First-principles data

With r2SCAN meta-GGA, we obtain for tetragonal MgCrO4 (space group I41/a, tetragonal) a density of 3.75 g/cm³, an energy above competing phases of 134 meV/atom and a cohesive energy of 4.89 eV/atom. Experiment gives HfCo3B2 (P6/mmm) a volume of 10.27 Å³/atom (diffraction). With r2SCAN meta-GGA, we obtain for hexagonal HfCo3B2 (space group P6/mmm, hexagonal) a volume of 10.0 Å³/atom. Calculations on 1T-RhTe2(0001) surface with RPA, on RPBE's structures yield an adsorption energy of OH in the RPA of 0.84 eV. Calculations on SrYCuTe3 (space group Cmcm) with DD-r²SCANH with spin-orbit coupling yield a calculated band gap of 1.22 eV. Calculations on orthorhombic LiCaN (space group Pnma, orthorhombic) with HSE06 hybrid DFT yield a magnetic moment of 0.00 μB/atom. With r2SCAN meta-GGA, we obtain for tetragonal NiIr14(100) surface (space group P42/mnm, tetragonal) (no spin) (remark: perhaps lowered by a distortion) a surface energy of 2.03 J/m2. Calculations on Ni5GeSi (space group P4/mmm) with r2SCAN meta-GGA yield a shear modulus of 95 GPa and a Young's modulus of 246 GPa. With r2SCAN meta-GGA, we obtain for a neutral Ga vacancy in InGaO3 II (Ga-rich) a formation energy of 9.84 eV. With r2SCAN meta-GGA, we obtain for hexagonal Zr5SiSb3 (space group P63/mcm, hexagonal) a bulk modulus of 122 GPa. With the study of doping limits (r²SCAN+rVV10, against HSE06's band edges), we obtain for orthorhombic PbIn4Te7 (space group Pmn21, orthorhombic) a n-type doping limit below the conduction-band bottom of 0.53 eV. With r2SCAN meta-GGA, we obtain for trigonal NaSr17Cu18P18 (space group P-3m1, trigonal) a volume of 20.6 Å³/atom. In experiments on In2O3 (Ia-3), the band gap is 2.9 eV (bixbyite, direct). With HSE06 hybrid DFT, we obtain for c-In2O3 a calculated least direct gap of 2.65 eV. Calculations on titanite-type CaAlSiO4F with r2SCAN meta-GGA yield a depth of the self-trapped hole's level of 2.40 eV and a hole self-trapping energy of 0.906 eV. Calculations on rhombohedral Sc2PbP(10-14) surface (space group R-3m, rhombohedral) with r²SCAN+rVV10 yield a surface energy of 0.99 J/m2. Calculations on dilute-limit Al incorporation in CrB-type YGe (space group Cmcm, orthorhombic) with r2SCAN meta-GGA yield a heat of solution of Al of -0.05 eV, a heat of solution of Al at saturation of 0.21 eV and a change of volume by one atom of Al of 4.1 Å³. With r2SCAN meta-GGA, we obtain for hexagonal Pd2ZrGe (space group P63/mmc, hexagonal) a volume of 17.0 Å³/atom.